Simulation summary

crystal, symmetry, system, functional, result, experiment
CuMnTiO4, Imma, -, PBE+U, formation energy from the elements -2.30 eV per atom, -
Ta2ZnSn, Pmmm, "(001) biaxial strain, ε = +1.6%", PBE, longest Ta–neighbour distance in the first coordination sphere 3.031 Å; strain component in the direction normal to (001) -0.833 %, -
cubic HfO2, -, external pressure of 6 GPa, MACE-MPA-0+D3(BJ) (machine-learned potential), V/N 10.5 Å³ per atom, HfO2 (Fm-3m) at ambient pressure: volume 11.15 Å³/atom (diffraction)
ordered Hf0.5Zr0.5O2, Pc, -, r2SCAN, smallest first-neighbour distance of oxygen 2.038 Å; longest O–neighbour distance in the first coordination sphere 2.258 Å, -
In2B2AlP5, Cm, -, PBEsol, formation energy from the elements -0.15 eV per atom, -
Sr3HfSn2O9, P4/mmm, -, MACE-MPA-0 (machine-learned potential), lowest ω_opt(Γ) (< 0 if imaginary) 39.83 1/cm, -
Mn2Ni2OF6, Fd-3m, -, PBE+U, a 10.15 Å, -
Cs2AgSbI6, P4/mmm, "(100) biaxial strain, ε = +1.2%", WC, average in-plane stress (tensile positive) 0.442 GPa, -
Pb2Cd2SnS5, R3m, -, PET-OMAD-S (machine-learned potential), incompressibility 62 GPa, -
NaTaO3, R-3, -, GLLB-SC, effective mass of electrons 2.87 m_e, -
ordered Sn0.5Si0.5O2, Cmmm, +3.6% shear deformation between [100] and [001], rigid-ion Morse (force field), strain energy 10.39 meV per atom; shear stress 9.165 GPa, -
SiO2, P6222, "(0001) biaxial strain, ε = +2.4%", GLLB-SC, calculated smallest direct gap 9.709 eV, "unstrained SiO2 (P42/mnm): optical gap 8.75 eV (single crystal, 290 K, optical absorption threshold)"